Simulation summary

We ran DFT-r2SCAN on pyrite-type OsTe<sub>2</sub> and found that its volume is 22.3 Å³/atom. Experimentally, it has a volume of 21.81 Å³/atom (diffraction).
When SnPa<sub>15</sub>N<sub>16</sub> (Im-3m) is calculated with DFT-r2SCAN, the volume is 15.2 Å³/atom.